First-principles data

RhSeBr (P3m1, #156), on the lattice of RhTeBr / rev-vdW-DF2 / C33: 5.03 GPa / C44: 5.60 GPa / Voigt-Reuss-Hill Poisson ratio ν_VRH: 0.146
Zr3Co2Sn3 (P-62m, #189) / TASK / average DOS within approximately ±0.2 eV of the Fermi level: 0.612 states/eV per atom
Be2HgZn2Se5 (R3m) / AK13 / hole eff. mass (directional harmonic avg.): 0.696 m₀
K4Ag3AuZr2S8 (C2), +1.6% uniaxial strain along [001] / hybrid DFT (HSE06) / CBM effective mass: 0.39 m₀
BaPbTeO6 (P312, #149) / DD-PBE0 / calculated VBM–CBM gap: 4.13 eV
CaIrO3-type gallium oxide / HSE06@PBE / calculated minimum direct band gap: 3.081 eV [measured: Ga2O3 (β, C2/m): smallest direct gap 4.9 eV (ARPES)]
Nb3Si5C8 (P3m1, #156), +1.2% uniaxial strain along [1-100] / DFT (r2SCAN) / average DOS within approximately ±0.4 eV of the Fermi level: 0.324 states/eV per atom / elastic strain energy: 1.857 meV/atom / uniaxial normal stress (compression negative): 4.264 GPa
triclinic copper tungstate (P-1, #2) / DFT (r2SCAN) / average DOS within approximately ±0.4 eV of the Fermi level: 0.355 states/eV per atom
PbHgZnSe3 (P3m1, #156) / PET-OMat-S (machine-learned potential) / volume per atom: 31.1 Å³/atom
Hf2Sn3S6Se4 (P3m1, #156), at 1 GPa / r²SCAN+D3(BJ) / volume per atom: 23.1 Å³/atom
C20H13Br2Sb (P-1) / PET-OMat-S+D3(BJ) (machine-learned potential) (remark: doubtful: it relaxed to a cell whose proportions differ from the given one's by over 8%) / volume per atom: 11.7 Å³/atom
ordered Mg0.75Zn0.25O (Cmmm, #65) / hybrid DFT (HSE06) / density: 4.468 g/cm3 / average nearest-neighbor distance ⟨dNN⟩: 2.099 Å / lattice parameter along the a axis: 5.965 Å / cell length b: 8.439 Å / unit-cell edge length c: 2.987 Å / mean Zn-site bond distance (CN = 6): 2.131 Å
CsTlIn2ICl3 (P1, #1), P1 order with 45% unlike pairs / LAK (remark: doubtful: it includes the strain energy of another functional's geometry) / ΔEf: -1.40 eV per atom
MgFe2TaO6 (R3, #146) / DFT-PBEsol (remark: not the ground state) / volume per atom: 10.7 Å³/atom
Hf2NbGe2 (P4/mbm, #127), on the lattice of Ti2NbGe2 / r²SCAN+SOC / average DOS within approximately ±0.2 eV of the Fermi level: 0.379 states/eV per atom
RuRhCo6 (Pmm2, #25), +2% biaxial strain in the (001) plane / MGGAC / magnetization M: 1.51 μB per atom
W2RuCo5 (Amm2, #38), +1.5% uniaxial strain along [010] / DFT (r2SCAN) / volume per atom: 11.9 Å³/atom
Cr5AlSi4 (P4/mmm) / PET-OMat-S (machine-learned potential) / lowest zone-centre optic mode frequency (negative when imaginary): 63.46 1/cm
In2Sn3S3Te3 (R3m), on the lattice of In2Ge3S3Te3 / hybrid DFT (HSE06) / calculated VBM–CBM gap: 0.00 eV
Hf4PbC2As (P-6m2, #187) / DFT-PBEsol / calculated VBM–CBM gap: 0.00 eV
MnCoGe (P63/mmc, #194) / DFT-PBEsol / lattice parameter along the a axis: 4.023 Å / unit-cell edge length c: 5.022 Å / density: 8.801 g/cm3 / average nearest-neighbor distance ⟨dNN⟩: 2.385 Å [measured: a = 4.067, c = 5.284 Å (neutron diffraction)]
Sn2HfO4 (P42/mbc, #135) / MACE-MPA-0 (machine-learned potential) / C44: 20.54 GPa / Voigt-Reuss-Hill Poisson ratio ν_VRH: 0.360
Ag2GeSTe2 (Cmc21, #36) / DFT-PBEsol / ΔEf: -0.06 eV per atom
GdCuIn (P-62m) / DFT-PBEsol / magnetization M: 2.40 μB per atom
high-temperature La2WO6, -1.5% biaxial strain in the (001) plane / HISS / CBM effective mass: 1.40 m₀
carbon disulfide (Cmce, #64), at 0.5 GPa / rev-vdW-DF2 (remark: doubtful) / CBM effective mass: 0.85 m₀
CaAgSb (Pnma, #62), +1% biaxial strain in the (001) plane / hybrid DFT (HSE06) / maximum distance from Sb to its first-shell neighbors: 3.321 Å / out-of-plane strain normal to (001): -0.830 %
bcc iron (Im-3m, #229), spins up-up-down / DFT (r2SCAN) / magnetization M: 0.83 μB per atom [measured: Fe (Im-3m): saturation moment per atom 2.22 μB (ground state)]
Zr2SOH2Br2 (Pm, #6) / MACE-MPA-0+D3(BJ) (machine-learned potential) / K0: 58 GPa
Ti4GeSe10 (P-3m1), on the lattice of Ti4SnSe10 / r²SCAN+D3(BJ) / average DOS within approximately ±0.4 eV of the Fermi level: 0.265 states/eV per atom
Li2GeSe3 (Cm, #8) / MACE-MPA-0 (machine-learned potential) (remark: without LO-TO splitting) / highest Γ-point phonon frequency: 451 1/cm
CsCrAs2S7 (C2, #5) / LDA+U (remark: not the ground state) / calculated VBM–CBM gap: 1.39 eV